HSE06+D3(BJ) gives SnO [No. 31] (+2% uniaxial strain along [001], other dimensions held) a calculated band-gap energy of 2.03 eV. As measured, unstrained SnO (P4/nmm) has a band gap of 0.7 eV.
r²SCAN gives WZrSi₂ [No. 47] a V/N of 16.0 A^3/atom.